Calculated properties

With LDA, we obtain for BaAu2Si [P63/mmc] (on the lattice of BaNi2Si) a N(E) within ~0.2 eV of EF of 0.422 states/eV per atom.
With LDA, we obtain for Zr3O [No. 167] (+2.25% [11-20] uniaxial strain, lateral dimensions fixed) a N(E) within ~0.2 eV of EF of 0.457 states/eV per atom, a total energy per atom referenced to zero strain of 5.985 meV atom⁻¹ and a uniaxial stress σ (positive in tension) of 4.791 GPa.
With GGA-PBEsol, we obtain for HfTa6Nb2 [No. 164] a N(E) within ~0.2 eV of EF of 1.336 states/eV per atom.
Calculations on δ-tantalum(III) nitride (at 5 GPa) with HSE yield a N(E) within ~0.2 eV of EF of 0.306 states/eV per atom and an average electron speed at the Fermi level of 12.22 10⁵ m/s.
Calculations on alpha-elemental tin (+1.5% shear, axes [001] and [110]) with GGA-PBEsol yield a N(E) within ~0.2 eV of EF of 0.074 states/eV per atom, a total energy per atom referenced to zero strain of 0.493 meV atom⁻¹ and a τ of 0.340 GPa.
Calculations on FeB-type titanium monosilicide [No. 62] (+3.6% shear, axes [001] and [100]) with N12 yield a N(E) within ~0.2 eV of EF of 0.331 states/eV per atom, a total energy per atom referenced to zero strain of 6.310 meV atom⁻¹ and a τ of 3.890 GPa.
Calculations on FeGe2 (iron digermanide) [No. 140] with GGA-PBEsol yield a N(E) within ~0.2 eV of EF of 0.501 states/eV per atom, a spin polarisation near the Fermi level of -26.52 % and a largest on-site spin moment of 1.164 μB. In experiments on it, the ordered moment is 1.2 μB (for Fe).
Calculations on Cu2Pb2PBi3 [No. 5] with r²SCAN yield a N(E) within ~0.2 eV of EF of 0.257 states/eV per atom.